1. Ca2AuO2I (space group R-3m): PBEsol volume 21 Å³ per atom
2. chalcopyrite zinc tin diphosphide (space group I4̄2d), +1.6% axial strain in the [001] direction: CAM-B3LYP+SOC volume 23 Å³ per atom
3. Ca₃BSbO₃ (space group P6₃/mmc): LDA volume 17 Å³ per atom
4. CsNaIn₂O₂ (space group Cm): r²SCAN volume 25 Å³ per atom
5. AgCuPS4 (space group I-4), -4.5% biaxial strain in the (001) plane: r²SCAN volume 21 Å³ per atom
6. TiSe (space group P63/mmc), -0.5% uniaxial strain along [0001]: LDA volume 17 Å³ per atom; vs measured: unstrained TiSe (P63/mmc): volume = 17.06 Å³/atom (diffraction)
7. Ti₂As₂TeSe (space group Imm2): BEEF-vdW volume 20 Å³ per atom
8. Ag₂InAlSe₄ (space group I4̄): PET-OMat-S (machine-learned potential) volume 27 Å³ per atom
9. V₂O₅ (vanadia) (space group P1̄), at p = 12 GPa: HSE06 (remark: doubtful: the cell isn't fully relaxed) volume 11 Å³ per atom; vs measured: V2O5 (Pmmn) at ambient pressure: volume = 12.65 Å³/atom (diffraction)
10. K₃Ag₃Bi₂ (space group R3̄m): vdW-DF3-opt2 volume 31 Å³ per atom
11. Ta2AgPdAl2 (space group C2/m): PBEsol volume 16 Å³ per atom
12. kesterite Ag₂ZnSiS₄: PET-OMat-S (machine-learned potential) volume 21 Å³ per atom